We ran DFT (PBEsol) on Ru2Ni3Ag (P4/mmm) (remark: without LO-TO splitting) and found that its highest zone-center phonon is 262 cm-1.
When V2Cr3 (I4/mmm) ((110) plane strained biaxially by -0.5%) is calculated with HSE06 hybrid DFT, the density of states within about 0.2 eV of the Fermi level is 0.521 states/eV per atom, the energy relative to the unstrained cell is 0.510 meV/atom and the mean in-plane stress, positive in tension is -1.397 GPa.
When InGa5BAs7 (R3m) (uniaxially strained by +3% along [0001]) is calculated with HISS, the calculated smallest direct gap is 0.378 eV, the energy relative to the unstrained cell is 10.11 meV/atom and the uniaxial stress, positive in tension is 4.901 GPa.
We ran MACE-MPA-0 (machine-learned potential) on TiMo2Mn (F-43m) (fixed WMo2Mn cell) (remark: without LO-TO splitting) and found that its highest zone-center phonon is 249 cm-1.
When tetrataenite (NiFe) (+1.5% (110) biaxial strain, out-of-plane dimension fixed) is calculated with HSE03, the calculated band gap is 0.00 eV.
We ran MACE-MPA-0 (machine-learned potential) on FeMn4Ni4 (I4/mmm) (remark: not the ground state) and found that its shear modulus (Hill average) is 86.38 GPa, its Young's modulus (Hill average) is 200.6 GPa, its elastic constant C11 is 212.6 GPa, its elastic constant C12 is -2.17 GPa, its elastic constant C13 is 71.65 GPa and its elastic constant C33 is 188.5 GPa.
When GaAl5As6 (C222) is calculated with rev-vdW-DF2, the volume is 23.6 Å³/atom.
We ran HSE06 hybrid DFT on AgCuIn2Se4 (I-4) (+4.5% [001]/[100] shear strain) and found that its calculated smallest direct gap is 0.787 eV, its energy relative to the unstrained cell is 4.541 meV/atom and its shear stress is 1.220 GPa. Measurements on AgCuIn2Se4 (alloy, I-42d) find a band gap of 1.09 eV (film, 300 K, optical transmission).
When SnBiF5 (C2/c) is calculated with DFT (PBEsol), the bulk modulus is 24 GPa.
When body-centered cubic SF6 is calculated with PBEsol+D3(BJ) (remark: without LO-TO splitting), the highest zone-center phonon is 862 cm-1.
We ran SCAN+rVV10 on B4P2AsSb (Amm2) and found that its volume is 13.6 Å³/atom.
When ordered Cd0.75Hg0.25S0.5Te0.5 (P3m1) (uniaxially strained by +1% along [0001]) is calculated with MACE-MPA-0 (machine-learned potential), the energy relative to the unstrained cell is 0.478 meV/atom and the uniaxial stress, positive in tension is 0.489 GPa.